Calculated properties

According to GFN1-xTB (tight binding), SiGe (space group Imm2) has a calculated band gap of 0.21 eV. In the lab, Si0.5Ge0.5 (alloy, amorphous) shows an optical gap of 1.43 eV (film, hydrogenated a-Si,Ge:H, about 50 at.% Ge, magnetron sputtered, Tauc plot).
According to PBE0, high-temperature clinoenstatite (MgSiO3) (space group C2/c) (-1.5% biaxial strain in the (001) plane) has a calculated band gap of 7.42 eV. Experiment gives unstrained MgSiO3 (enstatite, Pbca) a band gap of 8.8 eV (300 K, normal-incidence specular reflectance).
At the rev-vdW-DF2 level, WMoN$_2$ (space group P3m1, trigonal) shows a calculated band gap of 0.00 eV.
According to GW (G₀W₀@PBE), InF3 (space group Pm-3m) (-3% biaxial strain in the (110) plane, other dimensions held) has a calculated band gap of 7.77 eV. Measurements on unstrained InF3 (R-3c) find a band gap of 8.2 eV.
According to HSE06@PBE, a 2D slab of W$_2$MoS$_5$Se (uniaxial strain ε$_{xx}$ = +0.5%, x ∥ shortest lattice vector) has a calculated band gap of 2.26 eV.
According to DFT (PBE), IrNi$_7$Ge$_2$Si$_6$ (space group Pm, monoclinic) ((001) in-plane biaxial strain of +3%, no out-of-plane cell relaxation) has a calculated band gap of 0.00 eV.
At the vdW-DF-cx level, AgInTe2 (space group R3m) shows a calculated band gap of 0.00 eV. In experiments on AgInTe2 (chalcopyrite, I-42d), the band gap is 0.95 eV.
At the PBE+D3(BJ) level, Hf$_2$ZrSe$_6$ (space group P$\bar{3}$m1, trigonal) (-2.4% (0001) biaxial strain) shows a calculated band gap of 0.00 eV.
According to optB88-vdW, Sc$_3$AlN$_4$ (space group P2$_1$/m, monoclinic) has a calculated band gap of 0.32 eV.
According to DFT (PBE), silicon(IV) oxide (space group P6$_2$22, hexagonal) has a calculated band gap of 5.55 eV. In experiments on SiO2 (hexagonal, P3121), the band gap is 8.9 eV (direct).
According to r²SCAN+D3(BJ), antifluorite dimagnesium stannide (space group Fm$\bar{3}$m, cubic) (in the unit cell of Mg$_2$Pb) has a calculated band gap of 0.17 eV. In experiments on unstrained Mg2Sn (Fm-3m), the band gap is 0.33 eV (0 K, indirect).
According to PBE0@PBE, rh-indium sesquioxide (-1.5% (0001) biaxial strain) has a calculated band gap of 3.45 eV. When unstrained In2O3 (corundum type, R-3c) is measured, the band gap is 3.0 eV (approximate).
According to DFT (PBE), fluorite-type Al2Cu (space group Fm-3m) (+0.5% biaxial strain in the (111) plane) has a calculated band gap of 0.00 eV. As measured, unstrained Al2Cu (Al2Cu type, I4/mcm) has a band gap of 0 eV (a metal, no gap).
According to GW (G₀W₀@PBE), AlGaN$_2$ (space group P3m1, trigonal) has a calculated band gap of 3.84 eV.
According to DFT (PBE), ScLuO$_3$ (space group P3m1, trigonal) (external pressure of 10 GPa) has a calculated band gap of 3.72 eV.
According to r²SCANh, titanium orthosilicate (space group P6$_3$mc, hexagonal) has a calculated band gap of 5.35 eV.
At the DFT (LDA) level, HfCoSi (space group F-43m) shows a calculated band gap of 0.00 eV.
According to vdW-DF-cx, alpha-Sr$_2$VO$_4$ (space group I4/mmm, tetragonal) (+0.75% (110) biaxial strain) has a calculated band gap of 0.00 eV. Experimentally, Sr2VO4 (I4/mmm) has a band gap of 0.2 eV (film, optical conductivity).
According to DFT (PBE), rock-salt gallium mononitride (space group Fm$\bar{3}$m, cubic) (+1.6% [111] uniaxial strain, lateral dimensions fixed) has a calculated band gap of 0.26 eV. Measurements on unstrained GaN (2H, P63mc) find a band gap of 3.4 eV.
According to GW (G₀W₀@PBE), cubic BaZrO3 (space group Pm-3m) has a calculated band gap of 4.61 eV. In experiments on it, the band gap is 5.0 eV (perovskite, powder, optical spectroscopy).
At the HSE06@PBE level, ZnGa2Se4 (space group Ama2) (+1% biaxial strain in the (001) plane, other dimensions held) shows a calculated band gap of 1.67 eV. When unstrained ZnGa2Se4 (phase not stated) is measured, the band gap is 2.2 eV (298 K, approximate).
At the DFT (PBE) level, RhIrO4 (space group Cmmm) (+2% biaxial strain in the (100) plane) shows a calculated band gap of 0.00 eV.
According to GW (G₀W₀@PBE), InAlO$_3$ (space group R$\bar{3}$c, rhombohedral) has a calculated band gap of 3.65 eV.
According to HSE06@PBE, Na$_3$TaNb$_2$O$_9$ (space group P$\bar{3}$m1, trigonal) (external pressure of 15 GPa) has a calculated band gap of 3.82 eV.